{"compound": "Cu2O2SSeY2", "space_group": "P4mm", "method": "r2SCAN + spin-orbit coupling", "a-axis Seebeck coefficient αa (undoped, T = 900 K) [μV K⁻¹]": -507, "undoped c-axis Seebeck coefficient at 900 K [μV K⁻¹]": -881}
{"compound": "Ba4SrTe5", "space_group": "R-3m", "system": "conduction-band electrons", "method": "HSE06 + spin-orbit coupling", "maximum S²σ/τ at 300 K [×10¹⁰ W/(m K² s)]": 9.7, "maximum S²σ/τ at 600 K [×10¹⁰ W/(m K² s)]": 23, "maximum S²σ/τ at 900 K [×10¹⁰ W/(m K² s)]": 40}
{"compound": "CuNb13O33", "space_group": "C2/m", "system": "antisite copper on the niobium sublattice (Cu_Nb), Wyckoff site 4i, x = 0.14, y = 0, z = 0.97", "method": "r2SCAN with HSE06 band edges", "remark": "further charges may be stable; By its imaginary polar vibration the perfect crystal would distort at 0 K, and these numbers are for the undistorted form", "E(2-/3-) - E_VBM [eV]": 0.16}
{"compound": "spinel Co2O4Zn", "system": "at the r2SCAN+U geometry", "method": "G0W0 from r2SCAN", "calculated electronic band gap [eV]": 2.57, "observed": "Co2O4Zn (Fd-3m): optical gap 2.26 eV (film, optical transmission)"}
{"compound": "Zn4P6ON12", "space_group": "I-43m", "system": "at 600 K", "method": "DFT (r2SCAN)", "phononic part of the thermal conductivity [W/m·K]": 14, "isotope-pure lattice thermal conductivity (LTC) [W/m·K]": 14, "polycrystalline lattice thermal conductivity (100 nm grain size) [W/m·K]": 6.3, "lattice thermal diffusivity (D_lat) [mm²/s]": 4.4, "heat-capacity-weighted relative anharmonic linewidth (% of phonon frequency)": 2.4}
{"compound": "Ca2LaNbO6", "space_group": "Pc", "system": "substitutional lithium on the calcium site (Li_Ca), 2a site at x = 0.23, y = 0.25, z = 0.75, growth conditions giving the lowest defect formation energy", "method": "r2SCAN with HSE06 band edges", "formation energy at the VBM for charge state +1 [eV]": 0.64}
{"compound": "Nb2Mn3Ru", "space_group": "C2", "method": "DFT (r2SCAN)", "density of states at the Fermi level [per eV per atom]": 1.04}
{"compound": "K2HgSi4O10", "space_group": "P-1", "method": "DFT (r2SCAN)", "electric field gradient Vzz at Hg [×10²¹ V/m²]": -34.7, "asymmetry parameter η of the Hg EFG tensor": 0.30, "Hg quadrupolar coupling constant CQ (absolute value) [MHz]": 325, "maximum mercury nuclear quadrupole resonance (NQR) frequency [MHz]": 165}
{"compound": "CoInTi", "space_group": "Cmcm", "method": "r2SCAN + spin-orbit coupling", "orbital contribution to the Co magnetic moment with spins oriented along the a axis [μB]": 0.033}
{"compound": "amorphous HfO2", "system": "Co on Hf's site, mean over sites", "method": "hybrid DFT (HSE06)", "remark": "this method missed its lab check; a learned potential made the glass", "Et − EV, vertical transition -2 → -1 [eV]": 0.91, "E_CBM − ε_vert(-2→-1) [eV]": 4.71, "Et − EV, vertical transition -3 → -2 [eV]": 3.67, "E_CBM − ε_vert(-3→-2) [eV]": 1.92}
{"compound": "SnSe0.5Te0.5", "space_group": "Pnma", "system": "statistically disordered mixed crystal", "method": "hybrid DFT (HSE06)", "band gap from the valence band maximum to the conduction band edge near k = (0, 0, 0.37) [eV]": 1.27}
{"compound": "AuBa3Ga", "space_group": "Fmmm", "system": "197Au Mössbauer spectrum", "method": "DFT (r2SCAN)", "Mössbauer quadrupole splitting of gold [mm/s]": -1.78, "electric field gradient Vzz at Au [×10²¹ V/m²]": -15.1, "asymmetry parameter η of the Au EFG tensor": 0.84}
{"compound": "GeHg2O4", "space_group": "Fddd", "system": "substitutional lanthanum on the mercury site (La_Hg), in equilibrium with the host's decomposition products", "method": "r2SCAN+rVV10 with HSE06 band edges", "remark": "further charges may be stable", "formation energy with the Fermi level at midgap [eV]": 0.06}
{"compound": "Cs3NpPr3S8", "space_group": "R-3m", "method": "r2SCAN+rVV10", "magnitude of the Np spin magnetic moment with spin-orbit coupling, excluding 4f moments [μB]": 2.78}
{"compound": "Ca3Cu2Mg2Sb4", "space_group": "P-3m1", "method": "GW (G0W0 from r2SCAN)", "calculated direct band gap [eV]": 1.62, "calculated Eg (with SOC) [eV]": 0.69, "calculated minimum direct band gap with spin-orbit coupling [eV]": 1.48}
{"compound": "La2MgZnS5", "space_group": "Cmc21", "method": "HSE06 + spin-orbit coupling", "intrinsic carrier density at 900 K [cm⁻³]": 3.1e+14}